First-principles data

CuSnO2, 2D form, -1% uniaxial strain along a shortest lattice vector by r²SCAN => calculated bandgap 0.00 eV
Sn2SSe, sheet, +3.2% uniaxial strain in its plane, at right angles to a shortest lattice vector, other dimensions held by HSE06@PBE => EA 3.22 eV
HfTiVN3 (I4mm), -2.4% biaxial strain in the (001) plane by MACE-MPA-0 (machine-learned potential) => mean atomic volume 9.9 Å^3/atom
zinc-blende ZnS by r2SCAN+D3(BJ) => mean atomic volume 19.3 Å^3/atom [experiment: volume = 19.09 Å³/atom (diffraction)]
In2GaAlO6 (Cm), +2.25% shear strain between [100] and [010] by GGA-PBEsol => E(ε) − E(0) 1.199 meV atom⁻¹, shearing stress (τ) 1.405 GPa
ZrTaCN (P4/mmm), +1.6% uniaxial strain along [001], other dimensions held by SevenNet-l3i5 (machine-learned potential) => E(ε) − E(0) 4.521 meV atom⁻¹, uniaxial stress (+ tensile, − compressive) 7.468 GPa
NaCuO (I4/mmm) by GGA-PBEsol => calculated bandgap 1.24 eV
Ga5P3As2 (I-4m2) by PET-OMAD-S (machine-learned potential) => mean atomic volume 21.1 Å^3/atom
rhombohedral BiFeO3 (R3c), at 2.5 GPa by LAK => highest spin magnetic moment among all atomic sites 4.023 Bohr magnetons [experiment: BiFeO3 (perovskite, R3c) at ambient pressure: ordered moment = 3.7 μB (for Fe, neutron diffraction)]
TiTaRu2 (P4/mmm), -0.5% biaxial strain in the (001) plane by GGA-PBEsol => average Fermi velocity 3.475 10⁵ m/s, E(ε) − E(0) 0.707 meV atom⁻¹, mean in-plane stress (negative in compression) -1.613 GPa
SnS (tin monosulfide), 2D form, on the lattice of PbS by vdW-DF2 => ionisation energy 4.91 eV
CaZn3Te4 (Amm2) by GGA-PBE => crystal density 4.454 g/cm3, average nearest-neighbour interatomic distance 2.718 angstrom, cell parameter a 4.493 angstrom, lattice constant b 10.96 angstrom, lattice parameter c 11.30 angstrom, mean distance between the tellurium site and the 4 closest atoms 2.791 angstrom
Co3SeSn2Te (R3m), -3% biaxial strain in the (10-10) plane by PET-OMat-S (machine-learned potential) => mean atomic volume 17.3 Å^3/atom
GeBi3SbTe7 (P3m1), at 4 GPa by LDA => calculated bandgap 0.22 eV
CoBiSbTe4, 2D form by HSEsol => highest spin magnetic moment among all atomic sites 1.477 Bohr magnetons
SnSi6Ge7 (C2) by vdW-DF-C09 (remark: doubtful: it includes the strain energy of another functional's geometry) => ΔH_f 0.04 eV/atom
BiOBr (bismuth oxybromide) (Pnma), +2.25% biaxial strain in the (001) plane by r²SCAN => distance from Bi to its farthest first-shell neighbor 2.276 angstrom, perpendicular strain ε_⊥ along the (001) normal -1.208 %
Zr3NbO8 (Pmmm) by r²SCAN => mean atomic volume 10.8 Å^3/atom
Cd3Al2SnO8 (Cm) by r²SCAN => cell parameter a 18.06 angstrom, lattice constant b 3.284 angstrom, lattice parameter c 5.830 angstrom, crystal density 6.177 g/cm3, average nearest-neighbour interatomic distance 1.976 angstrom, angle between the a and c axes of the conventional cell 97.32 deg
Ca2NCl (calcium nitride chloride) (R-3m), -3% uniaxial strain along [0001], other dimensions held by PBE+D3(BJ) => E(ε) − E(0) 6.394 meV atom⁻¹, uniaxial stress (+ tensile, − compressive) -3.740 GPa
Hf5ZrN6 (P-6m2), -1.2% biaxial strain in the (11-20) plane by GGA-PBE => mean atomic volume 11.5 Å^3/atom
Si5C3Ge2 (I-4m2) by SevenNet-l3i5 (machine-learned potential) (remark: doubtful: it relaxed to a cell whose proportions differ from the given one's by over 8%) => mean atomic volume 14.3 Å^3/atom
Pt4GeSn (P-6m2) by r²SCAN => mean atomic volume 16.3 Å^3/atom
rock-salt YS (Fm-3m), at 3 GPa by GGA-PBEsol => mean atomic volume 19.8 Å^3/atom [experiment: YS (Fm-3m) at ambient pressure: volume = 20.65 Å³/atom (diffraction)]
Ge4SSe2Te (Pm) by GLLB-SC => electron effective mass 0.29 m_0
ZrTiN2 (R-3m), -2.4% uniaxial strain along [11-20] by GGA-PBE => cell parameter a 3.131 angstrom, lattice parameter c 15.43 angstrom, crystal density 6.449 g/cm3, average nearest-neighbour interatomic distance 2.174 angstrom, shortest center-to-vertex distance in the N coordination polyhedron 2.147 angstrom, distance from N to its farthest first-shell neighbor 2.270 angstrom
Ni4PbMn3O12 (Im-3) by PBE+U => mean atomic volume 10.2 Å^3/atom
ilmenite-type zinc metastannate (R-3), +1.5% biaxial strain in the (0001) plane by rigid-ion Morse (force field) => mean atomic volume 11.4 Å^3/atom
Pd2Au3Ag (C2/m), +0.5% biaxial strain in the (001) plane by r²SCAN => distance from Au to its farthest first-shell neighbor 2.929 angstrom, perpendicular strain ε_⊥ along the (001) normal -0.507 %
Nb5MoC3B3 (P3m1), at 5 GPa by r²SCAN => N(E) within ~0.4 eV of E_F 0.410 states/eV per atom
GaLuO3 (R-3) by GGA-PBE => calculated bandgap 3.68 eV
Al2PAs (R3m), -0.75% biaxial strain in the (0001) plane by MACE-MPA-0 (machine-learned potential) => E(ε) − E(0) 1.378 meV atom⁻¹, mean in-plane stress (negative in compression) -1.350 GPa